Formula; Symmetry; System; Method; Result; experimental value
Ruddlesden–Popper Cs3Cd2Cl7; -; -; SevenNet-0 (machine-learned potential); bulk modulus 23 GPa; -
aluminum indium nitride AlIn2N3; #44; -; LDA; volume 13 Å³/atom; -
NiSi2; Fm-3m; -; SG4; volume 13 Å³/atom; volume = 13.17 Å³/atom (diffraction)
AlBAs2; P-4m2; on the lattice of AlBP2; r2SCAN; hole mass (harmonic mean over directions) 0.249 m_e; -
potassium iridium sulfide KIrS2; #160; +1.5% uniaxial deformation along [0001]; evGW@r2SCAN; calculated band gap 2.3 eV; -
Cd2ScZn intermetallic; #216; -; MS2; formation energy -0.2 eV/atom; -
strontium iridium boride SrIr3B2; #191; -; PBEsol; volume 13 Å³/atom; -
ordered MgTe0.75S0.25; #215; -; vdW-DF2; bulk modulus 37 GPa; -
Al5 As3 Bi2; #160; same cell size and shape as Al5As3Sb2; HSE06; calculated smallest direct gap 0.702 eV; -
PSF3; Pmn21; at 1 GPa; LDA; volume 15 Å³/atom; -
Y2RhAuAl4; Amm2; -; PET-OMAD-S (machine-learned potential); lowest optical phonon at the zone centre (negative if imaginary) 98.55 cm⁻¹; -
FeSi2; Fm-3m; -0.5% biaxial strain in the (111) plane; r2SCAN; "density of states within about 0.2 eV of the Fermi level 0.837 states/eV per atom; mean Fermi velocity 4.278 10⁵ m/s; energy relative to the unstrained cell 0.417 meV/atom; mean in-plane stress, positive in tension -1.034 GPa"; -